Computed values

Calculations on Ti₃Ge (Pm-3n) with DFT-LDA yield a formation energy from the elements of -0.51 eV/atom.
With r2SCAN+D3(BJ), we obtain for ScSe₅ (Cmcm) a formation energy from the elements of -0.70 eV/atom.
Calculations on Sr₃Ag₂Zn₂As₄ (P-3m1) with PET-MAD-S 1.6 (machine-learned potential) yield a formation energy from the elements of -0.85 eV/atom.
Calculations on Rb₂CaZn₂S₄ (C2/m) with SevenNet-0 (machine-learned potential) yield a formation energy from the elements of -1.26 eV/atom.
With DFT (PBEsol), we obtain for ZnBe₂S₂Se (C222) a formation energy from the elements of -0.66 eV/atom.
With DFT (r2SCAN), we obtain for CoNiAl₂ (Fm-3m) a formation energy from the elements of -0.62 eV/atom.
With SCAN, we obtain for Cs5AuO2Se (P4/mmm) (remark: doubtful: it includes the strain energy of another functional's geometry) a formation energy from the elements of -1.22 eV/atom.
With PET-MAD-S 1.6 (machine-learned potential), we obtain for Sc₅AsTe₄ (Immm) a formation energy from the elements of -1.38 eV/atom.
Calculations on NaHf2Cl6 (P-31m) with SevenNet-0 (machine-learned potential) yield a formation energy from the elements of -1.62 eV/atom.
With hybrid DFT (HSE06), we obtain for cubic bismuth stannate a formation energy from the elements of -1.47 eV/atom.
Calculations on CuAu₆In₂ (C2/m) with DFT (r2SCAN) yield a formation energy from the elements of -0.11 eV/atom.
With DFT (PBEsol), we obtain for Zr₄WGe₃ (I4/mcm) a formation energy from the elements of -0.75 eV/atom.
Calculations on V₂MoCrN₄ (P-6m2) with r2SCAN+rVV10 yield a formation energy from the elements of -0.94 eV/atom.
With DFT (PBEsol), we obtain for indium niobate (P2/c) a formation energy from the elements of -2.35 eV/atom.
Calculations on RuCo₃Ag (R3m) with PET-OMat-S (machine-learned potential) yield a formation energy from the elements of 0.27 eV/atom.
With MACE-MPA-0 (machine-learned potential), we obtain for Sr₂PbSb₂ (Cmc2₁) a formation energy from the elements of -0.72 eV/atom.
Calculations on Hg4SSeTe2 (C2/m) with LAK (remark: doubtful: it includes the strain energy of another functional's geometry) yield a formation energy from the elements of 0.22 eV/atom.
Calculations on Li₂MgI₄ (Cmmm) with PET-OMAD-S+D3(BJ) (machine-learned potential) yield a formation energy from the elements of -1.48 eV/atom.
Calculations on Sc2Pd2Sn (P4/mbm) with DFT (r2SCAN) yield a formation energy from the elements of -0.91 eV/atom.
With DFT (r2SCAN), we obtain for GeSi2 (P-3m1) a formation energy from the elements of 0.03 eV/atom.
Calculations on MnVO₄ (Cmmm) with DFT (r2SCAN) yield a formation energy from the elements of -2.37 eV/atom.
With DFT (PBEsol), we obtain for MoPt₄ (I4/m) a formation energy from the elements of -0.29 eV/atom.
Calculations on SnGe₃Si₁₀ (R3m) with PET-MAD-S 1.6 (machine-learned potential) yield a formation energy from the elements of 0.05 eV/atom.
With DFT-LDA, we obtain for BeNi2Si (P4/mmm) a formation energy from the elements of -0.52 eV/atom.
With DFT-LDA, we obtain for Y₄Sb₃Bi (P2/c) (remark: doubtful: it includes the strain energy of another functional's geometry) a formation energy from the elements of -1.18 eV/atom.
With TPSS, we obtain for Na₂BaNb₂O₇ (I4/mmm) (remark: doubtful: it includes the strain energy of another functional's geometry) a formation energy from the elements of -2.50 eV/atom.
Calculations on BaMnWO6 (P312) with vdW-DF-C09 (remark: doubtful: it includes the strain energy of another functional's geometry) yield a formation energy from the elements of -2.55 eV/atom.
Calculations on MnSe (Cmcm) with PET-OMat-S (machine-learned potential) (remark: not the ground state) yield a formation energy from the elements of -0.38 eV/atom. In experiments on MnSe (Fm-3m), the formation enthalpy is -160 kJ/mol (powder, vapour decomposition).
With DFT (PBEsol), we obtain for Na₂HfTaO₆ (P4/mmm) a formation energy from the elements of -2.63 eV/atom.
With DFT (r2SCAN), we obtain for LaTa₃O₉ (Pnma) a formation energy from the elements of -3.31 eV/atom.
With DFT (PBEsol), we obtain for BaGe2 (P6/mmm) a formation energy from the elements of -0.52 eV/atom.
Calculations on Sr₄CuAuAs₂ (I4mm) with hybrid DFT (HSE06) (remark: doubtful: it includes the strain energy of another functional's geometry) yield a formation energy from the elements of -0.78 eV/atom.